DFT results

compound  symmetry  system  theory  remark  result  lab value
Se (selenium)  P3121, trigonal  neutral Se self-interstitial, under -0.8% of biaxial strain in the (0001) plane, 27-atom cell  SCAN  -  theoretical largest energy gap near the Fermi level 0.288 eV; theoretical energy gap between occupied and unoccupied states 0.288 eV  undoped Se (hexagonal, P3121): band gap = 1.74 eV (300 K, direct)
willemite-II silicon nitride  I-43d, cubic  C at the N position, 12.5% C  DFT (LDA)  -  theoretical largest energy gap near the Fermi level 2.585 eV; theoretical energy gap between occupied and unoccupied states 0.000 eV  undoped Si3N4 (amorphous): band gap = 5.0 eV (stoichiometric)
ZnAl2Se4 (zinc aluminum selenide)  Ama2, orthorhombic  -  PBEsol0  -  theoretical largest energy gap near the Fermi level 3.177 eV; theoretical energy gap between occupied and unoccupied states 3.177 eV  ZnAl2Se4 (phase not stated): band gap = 3.68 eV (single crystal, 10 K, direct, A exciton series limit, E||c, excitonic reflection spectra)
tetragonal bismuth oxybromide  P4/nmm, tetragonal  neutral O self-interstitial, 24-atom cell  r2SCAN+D3(BJ)  -  theoretical largest energy gap near the Fermi level 2.484 eV; theoretical energy gap between occupied and unoccupied states 2.484 eV  undoped BiOBr (P4/nmm): band gap = 2.92 eV (experimental value quoted from Springer Materials)
WMoSe4  P-6m2  neutral W-on-Mo antisite, 24-atom cell  PBE0  -  theoretical largest energy gap near the Fermi level 2.039 eV; theoretical energy gap between occupied and unoccupied states 2.039 eV  Mo0.5W0.5Se2 (monolayer, P63/mmc): optical gap = 1.63 eV (monolayer, 12 K, photoluminescence)
Sb2Se3  Pnma  -  HSE06@PBE  doubtful: the k-points may have missed a band edge, or a crossing of bands  theoretical largest energy gap near the Fermi level 1.295 eV; theoretical energy gap between occupied and unoccupied states 1.295 eV  band gap = 1.2 eV (orthorhombic, 0 K, approximate)
ordered Hf0.5Zr0.5O2  P-4m2, tetragonal  neutral Hf vacancy defect, 24-atom cell  HSE06@PBE  -  theoretical largest energy gap near the Fermi level 3.184 eV; theoretical energy gap between occupied and unoccupied states 1.577 eV; net spin magnetic moment per cell 4 Bohr magnetons; maximum local spin moment 0.418 Bohr magnetons  -
Cs2LiCl3  P21/m  Se substituting for Cl (7-fold site), 1 in 12  HSE06@PBE  -  theoretical largest energy gap near the Fermi level 3.065 eV; theoretical energy gap between occupied and unoccupied states 1.582 eV; net spin magnetic moment per cell 1 Bohr magnetons; maximum local spin moment 0.356 Bohr magnetons  -
B20 ruthenium monosilicide  -  Fe at the Ru position, 1 in 32  HSEsol  doubtful: the step to a band edge, which was taken from another method's bands, may not hold here  theoretical largest energy gap near the Fermi level 0.920 eV; theoretical energy gap between occupied and unoccupied states 0.920 eV  undoped RuSi (P213): band gap = 0.26 eV (electrical transport)
ordered AlAs0.75P0.25  P-43m, cubic  neutral As self-interstitial, 64-atom cell  WC  -  theoretical largest energy gap near the Fermi level 0.244 eV; theoretical energy gap between occupied and unoccupied states 0.123 eV  -
Sr2LaFeO6  R-3, rhombohedral  -  WC  -  theoretical largest energy gap near the Fermi level 0.650 eV; theoretical energy gap between occupied and unoccupied states 0.650 eV  -
Mg5ZnO6  C2/m  P substituting for O (next to 4 Mg and 2 Zn), 1 in 12  vdW-DF2  -  theoretical largest energy gap near the Fermi level 2.007 eV; theoretical energy gap between occupied and unoccupied states 0.000 eV  -
YOCl (yttrium oxychloride)  P4/nmm, tetragonal  Se at the Cl position, under -1.5% of biaxial strain in the (001) plane, 1 in 8  HSE06@PBE  -  theoretical largest energy gap near the Fermi level 4.075 eV; theoretical energy gap between occupied and unoccupied states 1.149 eV; net spin magnetic moment per cell 1 Bohr magnetons; maximum local spin moment 0.300 Bohr magnetons  -
KInS2  R-3m  neutral O interstitial, 28-atom cell  mBJ  -  theoretical largest energy gap near the Fermi level 3.107 eV; theoretical energy gap between occupied and unoccupied states 3.107 eV  -
TiSiO4 (titanium orthosilicate)  P2, monoclinic  -  DFT-PBEsol  -  theoretical largest energy gap near the Fermi level 4.035 eV; theoretical energy gap between occupied and unoccupied states 4.035 eV  -
Sc3InAlN5  Cm  -  DFT-PBEsol  -  theoretical largest energy gap near the Fermi level 0.872 eV; theoretical energy gap between occupied and unoccupied states 0.872 eV  -
InAlO3  R3c, rhombohedral  -  HSE06@PBE  -  theoretical largest energy gap near the Fermi level 4.035 eV; theoretical energy gap between occupied and unoccupied states 4.035 eV  -
gamma-germanium nitride  -  -  revPBE+D3(BJ)  -  theoretical largest energy gap near the Fermi level 1.846 eV; theoretical energy gap between occupied and unoccupied states 1.846 eV  -
SiGe  Cm  -  DFT (r2SCAN)  -  theoretical largest energy gap near the Fermi level 0.701 eV; theoretical energy gap between occupied and unoccupied states 0.701 eV  Si0.5Ge0.5 (alloy, amorphous): optical gap = 1.45 eV (film, hydrogenated a-Si,Ge:H, about 50 at.% Ge, glow discharge, Tauc plot)
ordered InP0.75As0.25  Amm2, orthorhombic  -  PBE0@PBE  -  theoretical largest energy gap near the Fermi level 1.683 eV; theoretical energy gap between occupied and unoccupied states 1.683 eV  -
ordered Ga0.25Al0.75Sb  R3m, rhombohedral  -  AM05  -  theoretical largest energy gap near the Fermi level 0.589 eV; theoretical energy gap between occupied and unoccupied states 0.589 eV  -
SnPbSSe  -  sheet  DFT (LDA)  -  theoretical largest energy gap near the Fermi level 1.113 eV; theoretical energy gap between occupied and unoccupied states 1.113 eV  -
GaAl5N6  P31m  C substituting for N (site 2 of 3), 16.7% C  DFT-PBE  -  theoretical largest energy gap near the Fermi level 2.953 eV; theoretical energy gap between occupied and unoccupied states 0.000 eV  -
BiSb3S2Te4  Cm, monoclinic  neutral S-on-Te antisite (site 3 of 4), 30-atom cell  PBE+D3(BJ)  -  theoretical largest energy gap near the Fermi level 0.369 eV; theoretical energy gap between occupied and unoccupied states 0.369 eV  -
YInO3  R32  P substituting for O (site 1 of 2), 1 in 18  HSE06@PBE  doubtful  theoretical largest energy gap near the Fermi level 1.043 eV  undoped YInO3 (P63cm): band gap = 3.8 eV (powder, diffuse reflectance edge)
BaTiO3 (barium titanate)  Amm2, orthorhombic  H at the O position (next to 2 Ti), 16.7% H  WC  -  theoretical largest energy gap near the Fermi level 2.201 eV; theoretical energy gap between occupied and unoccupied states 0.000 eV  undoped BaTiO3 (P4mm): band gap = 3.1 eV (powder, diffuse reflectance)
VPO5  C2/m  Sn substituting for P, 1 in 4  DFT-PBE  doubtful: the moment doesn't fit the electron count, so bands are partly filled on this k-mesh  theoretical largest energy gap near the Fermi level 1.643 eV; theoretical energy gap between occupied and unoccupied states 0.000 eV  -
HfSSe  -  neutral Se vacancy defect (site 1 of 3) in a sheet, 27-atom cell  DFT-PBEsol  -  theoretical largest energy gap near the Fermi level 0.891 eV; theoretical energy gap between occupied and unoccupied states 0.000 eV  -
O3-type sodium chromium disulfide  -  Br at the S position, 1 in 14  r2SCAN+rVV10  -  theoretical largest energy gap near the Fermi level 1.349 eV; theoretical energy gap between occupied and unoccupied states 0.000 eV  -
ZB indium phosphide  -  -  AM05  -  theoretical largest energy gap near the Fermi level 0.446 eV; theoretical energy gap between occupied and unoccupied states 0.446 eV  band gap = 1.34 eV (zinc blende, 300 K)
Na3Li3Cl4I2  P2/m, monoclinic  -  DFT-PBE  -  theoretical largest energy gap near the Fermi level 2.850 eV; theoretical energy gap between occupied and unoccupied states 2.850 eV  -
ordered Sn0.2Si0.3Ge0.5  C2, monoclinic  -  DFT (r2SCAN)  -  theoretical largest energy gap near the Fermi level 0.745 eV; theoretical energy gap between occupied and unoccupied states 0.745 eV  -